Computed values

hybrid DFT (HSE06) gives TlAu2SeBr (space group P21/m, no. 11) a calculated energy band gap of 1.68 eV. r2SCAN+rVV10 gives GeMoN2S (space group P3m1, no. 156) a V/N of 13.3 Å³ per atom. r2SCAN+U predicts that the silver molybdenum fluoride AgMoF6 (space group P-1, no. 2) (element: Li) has an average binding energy of interstitial Li of 3.95 eV/atom, an average Li intercalation voltage of 3.95 V, a volume increase of the Li-filled structure relative to the unfilled host of 1.5 %, a number of Li atoms inserted per formula unit of 1 and an energy of the Li-filled structure relative to competing phases of 31 meV per atom. r2SCAN+U predicts that the barium cobalt niobium oxide Ba6Co5NbO17 (space group R3m, no. 160) (remark: the magnetic order is undecided) has a largest site-resolved magnetic moment of 2.88 μB, a saturation magnetic polarisation Js of 0.29 T and a lowest energy among non-FM spin configurations, referenced to FM of 0.0 meV per magnetic atom. DFT (PBE) gives hexagonal La2O3 (space group P-3m1) (no spin) a ΔHf of -3.39 eV/atom. Experimentally, La2O3 (A-type hexagonal, P-3m1) has a formation enthalpy of -1793.7 kJ/mol. r2SCAN+rVV10 predicts that SiAs2 (space group P-4, no. 81) has a ΔHf of 0.03 eV/atom. In the lab, SiAs2 (Pbam) shows a formation enthalpy of -11.1 kJ/mol (298 K, direct synthesis drop calorimetry). r2SCAN+rVV10 predicts that Au2IBr (space group P-421m, no. 113) has a calculated energy band gap of 1.74 eV. DFT (r2SCAN) gives SnP2S6 (space group R3) a theoretical density of 2.87 g cm⁻³, an energy relative to competing phases of -39 meV per atom and an atomisation energy per atom of 3.45 eV/atom. DFT (r2SCAN) gives the osmium beryllium silicide OsBe4Si (space group F-43m, no. 216) a V/N of 9.0 Å³ per atom. r2SCAN+rVV10 predicts that NaH4BO4 (space group P21, no. 4) has a total magnetic moment per atom of 0.00 μB per atom. DFT (r2SCAN) gives the cadmium rhodium fluoride CdRhF6 (space group R-3, no. 148) a ΔHf of -2.01 eV/atom. DFT (r2SCAN) gives the lanthanum platinum germanide LaPtGe (space group I41md, no. 109) a ΔHf of -1.21 eV/atom. r2SCAN+rVV10 gives CoIrSe2Br4 (space group Fdd2, no. 43) a theoretical density of 6.34 g cm⁻³ and an atomisation energy per atom of 3.27 eV/atom. DFT (r2SCAN) predicts that Cs2TlInF6 (space group C2/m) has a V/N of 21.1 Å³ per atom. r2SCAN+rVV10 predicts that the yttrium bismuth aluminum selenide YBiAl3Se5 (space group P-31m, no. 162) has a total magnetic moment per atom of 0.00 μB per atom. r2SCAN+rVV10 predicts that UOF4 (space group R3m, no. 160) has a V/N of 15.6 Å³ per atom. Experiment gives it a volume of 15.56 Å³/atom (diffraction). DFT (r2SCAN) predicts that the manganese chromium sulfide MnCrS2 (space group C2/m, no. 12) has a theoretical density of 4.27 g cm⁻³, an energy relative to competing phases of 64 meV per atom, an atomisation energy per atom of 4.11 eV/atom and an electronic density of states at the Fermi level N(EF) of 0.23 per eV per atom. DFT (r2SCAN) gives Sr11Bi3N3Te2 (space group P4mm, no. 99) a theoretical density of 5.28 g cm⁻³, an energy relative to competing phases of 33 meV per atom and an atomisation energy per atom of 3.64 eV/atom. r2SCAN+U+rVV10 predicts that (NO2)CoNF4 (space group P-1, no. 2) has a V/N of 13.0 Å³ per atom. DFT (r2SCAN) gives Eu2BrClF2 (space group P21/m, no. 11) (remark: the magnetic order is undecided) a largest site-resolved magnetic moment of 6.75 μB, a saturation magnetic polarisation Js of 1.29 T and a lowest energy among non-FM spin configurations, referenced to FM of 0.0 meV per magnetic atom. DFT (r2SCAN) gives Mg2MnZn3 (space group R-3m) a largest site-resolved magnetic moment of 3.63 μB, a saturation magnetic polarisation Js of 0.00 T, a magnitude of the spin polarization at the Fermi level of 0.0 % and a lowest energy among non-FM spin configurations, referenced to FM of -210 meV per magnetic atom. r2SCAN+U gives Ba2MnTeO6 (space group Fm-3m) a total magnetic moment per atom of 0.00 μB per atom. DFT (PBE) gives the titanium oxide TiO2 (space group Pnma, no. 62) a V/N of 17.0 Å³ per atom. Experimentally, TiO2 (P42/mnm) has a volume of 10.41 Å³/atom (diffraction). r2SCAN+U gives CsV2O5 (space group P4/n) a largest site-resolved magnetic moment of 0.65 μB, a saturation magnetic polarisation Js of 0.00 T and a lowest energy among non-FM spin configurations, referenced to FM of -6 meV per magnetic atom.